Compound; Space group; Case; Functional; Remark; Result; experiment
HfPt3Se8; -; substitutional Nb on the Pt site (Nb_Pt) (site 2 of 2) in a sheet, 1 in 9; PBEsol; -; "theoretical largest Eg near the Fermi energy 0.299 eV; theoretical ε(lowest unoccupied) − ε(highest occupied) 0.000 eV"; -
Lu2Si2O7 (lutetium disilicate); P41212, no. 92; neutral O monovacancy (V_O) (site 4 of 4), 44-atom cell; PBEsol; -; "theoretical largest Eg near the Fermi energy 3.105 eV; theoretical ε(lowest unoccupied) − ε(highest occupied) 3.105 eV"; undoped Lu2Si2O7 (C2/m): optical gap 7.15 eV (10 K, exciton peak in synchrotron VUV luminescence excitation)
TiS2 (titanium disulphide); -; freestanding sheet; HSE06; -; "theoretical largest Eg near the Fermi energy 0.556 eV; theoretical ε(lowest unoccupied) − ε(highest occupied) 0.556 eV"; -
ordered GaP0.5As0.5; P1, no. 1; under +2% of biaxial strain in the (010) plane ({110} on the underlying cubic axes); HSE06; -; "theoretical largest Eg near the Fermi energy 1.621 eV; theoretical ε(lowest unoccupied) − ε(highest occupied) 1.621 eV"; unstrained GaP0.5As0.5 (alloy, F-43m): band gap 2.05 eV
YFeF6; -; sheet; HSE06; -; "theoretical largest Eg near the Fermi energy 5.258 eV; theoretical ε(lowest unoccupied) − ε(highest occupied) 5.258 eV; highest spin moment of any atom 4.278 Bohr magnetons"; -
Al5NP4; I-4, no. 82; neutral P-on-Al antisite (P_Al) (next to 4 P), 30-atom cell; HSE06; doubtful: the moment doesn't fit the electron count, so bands are partly filled on this k-mesh; "theoretical largest Eg near the Fermi energy 1.856 eV; theoretical ε(lowest unoccupied) − ε(highest occupied) 0.000 eV; net magnetic moment of the simulation cell (spin only) 0.750 Bohr magnetons; highest spin moment of any atom 0.070 Bohr magnetons"; -
Ga7PAs2Sb4; Imm2, no. 44; substitutional Sn on the As site (Sn_As) (site 2 of 2), 1 in 4; r2SCAN; -; "theoretical largest Eg near the Fermi energy 0.313 eV; theoretical ε(lowest unoccupied) − ε(highest occupied) 0.000 eV"; -
ordered Cd0.4Zn0.6Te; R3m, no. 160; neutral Cd-on-Te antisite (Cd_Te) (site 3 of 5), 40-atom cell; DD-PBE0+SOC; -; theoretical largest Eg near the Fermi energy 0.516 eV; "Cd0.4Zn0.6Te (alloy, zinc blende, F-43m): optical gap 1.7 eV (film, direct; thermally evaporated, annealed at 400 C in Ar, UV-VIS-NIR spectroscopy)"
Sr2ZnNSb; P21/m, no. 11; substitutional Al on the Zn site (Al_Zn), 1 in 8; LDA; doubtful: the cell's symmetry or starting geometry may have kept it from a lower structure; "theoretical largest Eg near the Fermi energy 0.390 eV; theoretical ε(lowest unoccupied) − ε(highest occupied) 0.000 eV"; -
Ag3In2GaSe6; C2, no. 5; neutral Se monovacancy (V_Se) (site 3 of 6), 24-atom cell; r2SCAN; -; "theoretical largest Eg near the Fermi energy 0.910 eV; theoretical ε(lowest unoccupied) − ε(highest occupied) 0.910 eV"; -
SrNi2TeO6; R3, no. 146; -; HSE06; -; "theoretical largest Eg near the Fermi energy 3.559 eV; theoretical ε(lowest unoccupied) − ε(highest occupied) 3.559 eV; highest spin moment of any atom 1.702 Bohr magnetons"; -
Ca2Al2O5 (C2A); Ima2, no. 46; -; GW (G0W0 from HSE06); -; "theoretical largest Eg near the Fermi energy 6.208 eV; theoretical ε(lowest unoccupied) − ε(highest occupied) 6.208 eV"; -
Fr2Na3I5; C2/m, no. 12; -; PBE0; -; "theoretical largest Eg near the Fermi energy 5.013 eV; theoretical ε(lowest unoccupied) − ε(highest occupied) 5.013 eV"; -
CuRhF6; R-3, no. 148; -; HSE06; -; "theoretical largest Eg near the Fermi energy 2.735 eV; theoretical ε(lowest unoccupied) − ε(highest occupied) 0.929 eV; highest spin moment of any atom 1.102 Bohr magnetons"; -
Li17CoO18; Cm, no. 8; close pair; HSE06; -; "theoretical largest Eg near the Fermi energy 2.471 eV; theoretical ε(lowest unoccupied) − ε(highest occupied) 2.471 eV; net magnetic moment of the simulation cell (spin only) 4 Bohr magnetons; highest spin moment of any atom 1.816 Bohr magnetons"; -
In6GaP7; P1, no. 1; substitutional Se on the P site (Se_P) (site 2 of 4), 1 in 14; HSE06; -; "theoretical largest Eg near the Fermi energy 1.188 eV; theoretical ε(lowest unoccupied) − ε(highest occupied) 0.000 eV"; -
NaAg2BiBr6; R3, no. 146; neutral O in an interstitial position (O_i), 30-atom cell; SOGGA11-X; -; "theoretical largest Eg near the Fermi energy 5.120 eV; theoretical ε(lowest unoccupied) − ε(highest occupied) 5.120 eV"; -
ordered HfGe0.5Si0.5O4; Cmm2, no. 35; -; DD-r2SCANH; -; "theoretical largest Eg near the Fermi energy 5.707 eV; theoretical ε(lowest unoccupied) − ε(highest occupied) 5.707 eV"; -
InGa2As3; P31m, no. 157; substitutional Ge on the As site (Ge_As) (next to 4 Ga), 1 in 18; r2SCAN+D3(BJ)-ATM; -; "theoretical largest Eg near the Fermi energy 0.478 eV; theoretical ε(lowest unoccupied) − ε(highest occupied) 0.000 eV"; -
Zn7S2Te5; R3m, no. 160; neutral Zn monovacancy (V_Zn) (site 3 of 7), 42-atom cell; BLYP+D3; doubtful; theoretical largest Eg near the Fermi energy 0.334 eV; -
CaCrP2O7; P-1, no. 2; neutral Ca-on-Cr antisite (Ca_Cr), 44-atom cell; DSH; not the ground state; "theoretical largest Eg near the Fermi energy 6.854 eV; theoretical ε(lowest unoccupied) − ε(highest occupied) 6.854 eV; net magnetic moment of the simulation cell (spin only) 12 Bohr magnetons; highest spin moment of any atom 3.404 Bohr magnetons"; -
Cu2HgSnS2Se2; C2; P substituting for S, 1 in 8; HSE06; -; "theoretical largest Eg near the Fermi energy 0.361 eV; theoretical ε(lowest unoccupied) − ε(highest occupied) 0.000 eV"; -
Ba4PdP2; I-42d; Ir substituting for Pd, 1 in 4; HSE06; -; "theoretical largest Eg near the Fermi energy 0.936 eV; theoretical ε(lowest unoccupied) − ε(highest occupied) 0.000 eV"; -
Sn3PtS7Se; Cm, no. 8; substitutional N on the S site (N_S) (site 4 of 5), 1 in 14; HSE06; -; "theoretical largest Eg near the Fermi energy 1.677 eV; theoretical ε(lowest unoccupied) − ε(highest occupied) 1.677 eV; net magnetic moment of the simulation cell (spin only) 1 Bohr magnetons; highest spin moment of any atom 0.727 Bohr magnetons"; -